DFT results

| Formula | Symmetry | Case | Theory | Remark | Result | measured |
|---|---|---|---|---|---|---|
| MgTiTa2O8 | P2 | Nb dopant on a Ta site (6-fold site), 1 in 4 | PET-OMat-S (machine-learned potential) | - | substitution energy 1.18 eV | - |
| SnHfSi2O8 | P-1 | - | GGA-PBEsol | - | volume 10.0 Å³ per atom | - |
| ordered Si0.5Ge0.5 | R-3m | (11-20) face, 3.9 Å film, hydrogen-capped | HSE06@PBE | - | calculated smallest direct gap 2.820 eV | - |
| ordered ZrSTe0.5Se0.5 | - | isolated sheet | GGA-PBEsol | - | mean distance to the nearest neighbour 2.607 Å; height between the outermost atoms 3.781 Å; lattice constant a 7.442 Å; lattice constant b 7.448 Å; mean distance from Se to its 3 nearest neighbours 2.685 Å; mean distance from Te to its 3 nearest neighbours 2.905 Å | - |
| 1T-TaS2 | - | - | PBE+D3(BJ) | - | formation energy -1.15 eV per atom | TaS2 (P63/mmc): formation enthalpy = -354 kJ/mol (powder, Kubaschewski's thermochemical tables) |
| o-HfO2 | Pca2_1 | P dopant on an O site (3-fold site), 1 in 16 | PBE+rVV10L | - | net spin moment of the cell 0.998 μB; largest spin moment on one atom 0.317 μB | - |
| Sb2Te3 | R-3m | isolated sheet, 2 layers | DFT-LDA | - | cleavage energy 0.41 J/m² | - |
| Si2Te3S | C2 | - | GGA-PBE | - | bulk modulus 15 GPa | - |
| PbTiO3 | Cmm2 | Cl dopant on an O site (2-fold site), under -2.4% of biaxial strain in the (110) plane, 1 in 24 | r²SCAN | doubtful | net spin moment of the cell 0.111 μB; largest spin moment on one atom 0.013 μB | - |
| Na6SbPS8 | P-4 | - | revPBE | doubtful: it includes the strain energy of another functional's geometry | energy of mixing from Na3PS4 and Na3SbS4 in the P-421c structure 5.759 meV/atom | - |
| ordered Ca3Si0.5Ge0.5O | Imm2 | - | DFT-LDA | - | calculated band gap 0.00 eV | Ca3Si0.5Ge0.5O (alloy, Pnma): band gap = 0.84 eV (diffuse reflectance) |
| WGeSi | Cmmm | - | GGA-PBEsol | - | formation energy -0.21 eV per atom | - |